DFT results

formula & space group & system & lab value & theory & remark & result \\
\hline
ordered PdSe$_{1.5}$S$_{0.5}$ & P2$_1$, #4 & +1% biaxial strain in the (001) plane & - & rev-vdW-DF2 & - & theoretical band gap 0.00 eV \\
InCr$_3$O$_4$Cl$_4$ & - & isolated sheet, -0.75% biaxial strain in its plane & - & PBE & doubtful & ionization potential 5.65 eV \\
1T-SnSe2 & P-3m1 & +5.4% shear strain between [1-100] and [0001] & - & rev-vdW-DF2 & doubtful: the gap is so narrow that the bands may be inverted & hole mass (harmonic mean over directions) 0.603 m_e \\
MgAlCH & P4/mmm, #123 & -1.5% uniaxial strain along [110] & - & PBEsol & - & mean transverse strain 0.479 % \\
MoSTe & R3m, #160 & +1.5% biaxial strain in the (0001) plane & - & LDA & - & energy relative to the unstrained cell 6.204 meV/atom; mean in-plane stress, positive in tension 3.180 GPa \\
HfTa$_4$NbC$_6$ & P3m1, #156 & - & - & r2SCAN & - & density of states within about 0.4 eV of the Fermi level 0.292 states/eV per atom \\
beta-PdCu & - & at 3 GPa & - & PBEsol & - & mean Fermi velocity 3.737 10⁵ m/s; Drude plasma energy (mean over directions) 6.021 eV; resistivity times mean free path, ρλ (mean over directions) 8.532 10⁻¹⁶ Ω m² \\
RuFe & Pm-3m & - & - & vdW-DF2 & doubtful: it includes the strain energy of another functional's geometry & formation energy 0.18 eV per atom \\
RbAlSiO$_4$ & P6$_3$, #173 & - & - & mBJ & doubtful & hole mass (harmonic mean over directions) 2.474 m_e \\
ordered Ga$_{0.75}$Al$_{0.25}$N & Pm, #6 & -1.5% biaxial strain in the (001) plane & Ga0.75Al0.25N (alloy, P63mc): band gap 3.95 eV (film, 106 nm, 300 K, spectroscopic ellipsometry) & HSE06@PBE & - & theoretical smallest direct gap 3.847 eV \\
Ru$_4$Pt & P$\bar{3}$m1, #164 & -1% biaxial strain in the (0001) plane & - & LAK & - & density of states within about 0.2 eV of the Fermi level 0.867 states/eV per atom \\
ordered Sc$_{0.25}$Al$_{0.75}$N & Pm$\bar{3}$m, #221 & - & - & PBE & - & theoretical band gap 2.09 eV \\